Calculated properties

β-CsBiS2 (P21/c) | HSE06 | theoretical lowest direct bandgap 2.53 eV | theoretical SOC-corrected band gap 2.10 eV; vs expt.: band gap = 1.43 eV (β, CsSbS2 type)
BaIn₄Se₇ (barium indium selenide) (Pmn2₁) | HSE06 | theoretical lowest direct bandgap 2.08 eV
YAlN2 (Pmc21) | HSE06 | theoretical lowest direct bandgap 3.31 eV | density 4.34 g/cc | decomposition energy ΔE_d (compound minus competing phases) 231 meV/atom
ilmenite-type NaNbO3 (R-3) | HSE06 | theoretical lowest direct bandgap 5.67 eV; vs expt.: NaNbO3 (Pbcm): smallest direct gap = 4.45 eV (295 K, spectroscopic ellipsometry)
MgRuO₄ (magnesium ruthenium oxide) (P2/c) | HSE06 | theoretical lowest direct bandgap 1.46 eV
tetragonal BaTiO₃ | HSE06 | theoretical lowest direct bandgap 3.89 eV | theoretical SOC-corrected band gap 3.37 eV | density 6.00 g/cc | decomposition energy ΔE_d (compound minus competing phases) -26 meV/atom; vs expt.: smallest direct gap = 3.05 eV (tetragonal, single crystal, 298 K, from k^2 extrapolation, optical absorption edge), band gap = 3.4 eV (bulk), density = 6.017 g/cm³ (theoretical (fully dense) density)
Cu2In2TeS3 (C2) | HSE06 | theoretical lowest direct bandgap 1.16 eV | theoretical SOC-corrected band gap 1.10 eV | density 5.11 g/cc | decomposition energy ΔE_d (compound minus competing phases) 29 meV/atom
wolframite-type InNbO₄ | PBE0 | theoretical lowest direct bandgap 5.78 eV | density 6.26 g/cc | decomposition energy ΔE_d (compound minus competing phases) -44 meV/atom
Sc₂SnTe₄ (scandium tin telluride) (C2/m) | HSE06 | theoretical lowest direct bandgap 0.98 eV | theoretical SOC-corrected band gap 0.27 eV
Ca3Co2O7 (Cmc21) | HSE06 | theoretical lowest direct bandgap 1.69 eV
Cu₂CdSiTeSe₃ (Cm) | HSE06 | theoretical lowest direct bandgap 1.38 eV
Sr₅Ga₆O₁₄ (strontium gallium oxide) (P2₁/c) | HSE06 | theoretical lowest direct bandgap 4.81 eV
AgCdInS₃ (silver cadmium indium sulfide) (Cc) | HSE06 | theoretical lowest direct bandgap 1.68 eV
Pd₃GeP₁₆F₄₈ (R3m) | HSE06 | theoretical lowest direct bandgap 1.96 eV | theoretical SOC-corrected band gap 1.80 eV
BaSrCaWO₆ (Pc) | HSE06 | theoretical lowest direct bandgap 4.54 eV
Cs3Sb2I9 (P-3m1) | HSE06 | theoretical lowest direct bandgap 1.87 eV
Ca₃Hf₂O₇ (calcium hafnium oxide) (Ccce) | HSE06 | theoretical lowest direct bandgap 5.61 eV
Sc₁₁Ga₂₀VO₄₈ (scandium gallium vanadium oxide) (F222) | HSE06 | theoretical lowest direct bandgap 4.55 eV
ordered Ga₀.₅Al₀.₅N (P3m1) | HSE06 | theoretical lowest direct bandgap 4.24 eV | theoretical SOC-corrected band gap 4.23 eV | density 4.76 g/cc | decomposition energy ΔE_d (compound minus competing phases) 8 meV/atom
ZrV4O12 (C2) | HSE06 | theoretical lowest direct bandgap 4.23 eV | density 3.12 g/cc | decomposition energy ΔE_d (compound minus competing phases) 49 meV/atom
MnSnTeO6 (P321) | HSE06 | theoretical lowest direct bandgap 2.22 eV
MgS₂O₇ (P1̄) | HSE06 | theoretical lowest direct bandgap 7.92 eV
Zr3MoN6 (Cmc21) | HSE06 | theoretical lowest direct bandgap 2.76 eV | theoretical SOC-corrected band gap 2.46 eV
ordered Cd₀.₇₅Zn₀.₂₅S (I4̄2m) | HSE06 | theoretical lowest direct bandgap 2.30 eV | density 4.59 g/cc | decomposition energy ΔE_d (compound minus competing phases) 9 meV/atom